| Formula | Space group | System | Theory | Remark | Result | measured |
|---|---|---|---|---|---|---|
| B4Sb3P | P-43m, cubic | - | r2SCAN | - | volume 16.3 Å³/atom | - |
| BeGeAsP | Pm, monoclinic | - | optB88-vdW | doubtful: it includes the strain energy of another functional's geometry | energy of mixing from BeGeAs2 and BeGeP2 in the R3m structure 8.745 meV/atom | - |
| Li3Ag intermetallic | P6_3/mmc, hexagonal | - | PBEsol | - | lattice constant a 5.700 Å; lattice constant c 4.641 Å | - |
| Ir3TeSe5 | Cm, monoclinic | - | PBE | - | volume 20.9 Å³/atom | - |
| W6Mo intermetallic | C2/m, monoclinic | (110) facet, 8.6 Å slab | PBEsol | - | calculated band gap 0.00 eV | - |
| ScZnInO4 | R3m | neutral Zn-on-In antisite, 28-atom cell | PBEsol | - | mean outward shift of the defect site's first shell of neighbours -0.032 Å; largest shift of a host atom 0.067 Å | - |
| zirconium tin oxide Zr3SnO8 | I-42m, tetragonal | - | MACE-MPA-0+D3(BJ) (machine-learned potential) | - | highest zone-centre vibration of the computed cell 695.1 cm⁻¹ | - |
| diamond (carbon) | - | (111) facet, H-passivated thin film, t = 22.7 Å | PBE0@PBE | - | calculated smallest direct gap 3.825 eV | bulk C (Fd-3m): smallest direct gap = 7.3 eV (ultraviolet reflectance with Kramers-Kronig analysis) |
| TaV4 | C2/m | (110) surface, 12.2 Å film | PBE | - | density of states within about 0.2 eV of the Fermi level 1.522 states/eV per atom | - |
| zinc-blende silicon carbide | - | P(C) defect, site fraction 1/16 | SevenNet-l3i5 (machine-learned potential) | - | substitution energy 1.10 eV | - |
| indium monosulfide | R3m, rhombohedral | nanosheet, 4 layers thick | PBE+D3(BJ) | - | cleavage energy 0.31 J/m2 | - |
| strontium sulfide | - | thin (001)-oriented layer, roughly 12 Å in thickness, outermost Sr sites occupied by Pb | PBE | - | mean distance to the nearest neighbour 2.862 Å; height between the outermost atoms 8.856 Å; distance from a replaced site to the nearest atom of the rest of the film 2.861 Å | - |
| (10-10) wurtzite cadmium selenide surface | P6_3mc, hexagonal | 3.8 Å slab | HSE06@PBE | - | ionization potential 6.22 eV | CdSe (P63mc): ionisation energy = 6.62 eV (photoemission) |
| InAlN2 | Cm | (010) surface, 6.6 Å film | r2SCAN | - | surface energy 1.77 J/m2 | - |
| Ga3PAs2 | Imm2 | (010) surface, 17.8 Å film | PET-OMat-S (machine-learned potential) | - | surface energy 0.56 J/m2 | - |
| Zr2Pt3S3Se7 | P3m1, trigonal | As(Se) defect (site 7 of 7), 4.76% As substitution | r2SCAN+D3(BJ) | - | lattice constant a 3.705 Å; lattice constant c 27.26 Å; mean distance from the doped site to its 3 nearest neighbours 2.476 Å; change in volume per atom -1.230 % | - |
| GaAlNAs | P222_1, orthorhombic | - | PBE | - | lattice constant a 5.063 Å; lattice constant b 5.127 Å; lattice constant c 5.101 Å; density 4.656 g/cm³; mean distance to the nearest neighbour 2.116 Å; mean distance from As to its 4 nearest neighbours 2.395 Å | - |
| AuCuSn2 | P-3m1 | - | PBEsol | - | formation energy -0.16 eV/atom | - |
| Al5Cu4Ni | C2/m | - | PBE | - | mean distance from Cu to its 10 nearest neighbours 2.576 Å; mean distance from Ni to its 10 nearest neighbours 2.515 Å | - |
| WVS2Se2 | P3m1, trigonal | - | LDA | - | density of states within about 0.4 eV of the Fermi level 0.383 states/eV per atom; spin polarisation near the Fermi level -8.92 %; largest spin moment on one atom 0.426 μB | - |
| indium gallium aluminum arsenide InGa2Al2As5 | R3m, rhombohedral | (11-20) facet, 8.1 Å slab | PBE | - | ionization potential 5.07 eV | - |
| tungsten molybdenum silicide W2MoSi6 | C222, orthorhombic | - | PBE | doubtful: it includes the strain energy of another functional's geometry | formation energy -0.33 eV/atom | - |
| TlAlSSe | R3m, rhombohedral | Al(Se)^{0} defect, supercell of 28 atoms | PBEsol | - | calculated gap between filled and empty levels 0.000 eV | - |
| InGa intermetallic | Pm-3m, cubic | Al(Ga) defect, site fraction 1/16 | r2SCAN | - | substitution energy 0.29 eV | - |
| PtSeTe | P3m1, trigonal | Vac(Te)^{0} defect, supercell of 27 atoms | r2SCAN+D3(BJ) | - | density of states within about 0.4 eV of the Fermi level 0.359 states/eV per atom | - |
| gallium aluminum nitride GaAlN2 | - | thin (11-20)-oriented layer, roughly 8 Å in thickness, outermost Ga sites occupied by In | PBEsol | - | ionization potential 5.27 eV | - |
| hafnium niobium oxide HfNbO4 | Pmmn, orthorhombic | - | LDA | doubtful: it includes the strain energy of another functional's geometry | formation energy -3.36 eV/atom | - |
| B20 CoSi | P213 | In substituting for Si, 1 in 16 | PBE | - | lattice constant a 4.474 Å; mean distance from the doped site to its 13 nearest neighbours 2.654 Å; change in volume per atom 3.021 % | - |
| niobium diselenide | - | nanosheet | PBEsol | - | work function 5.59 eV | - |
| scandium | - | thin (111)-oriented layer, roughly 8 Å in thickness, outermost Sc sites occupied by Ti | PBEsol | - | calculated band gap 0.00 eV | - |
| Hf3S4Se2 | Cm, monoclinic | nanosheet, 1 monolayer | PBE+D3(BJ) | doubtful | electron effective mass 0.39 m_e | - |
| zinc-blende CdS | F-43m | Sb substituting for S, 1 in 16 | PBEsol | - | lattice constant a 5.871 Å; mean distance from the doped site to its 4 nearest neighbours 2.716 Å; change in volume per atom 2.051 % | - |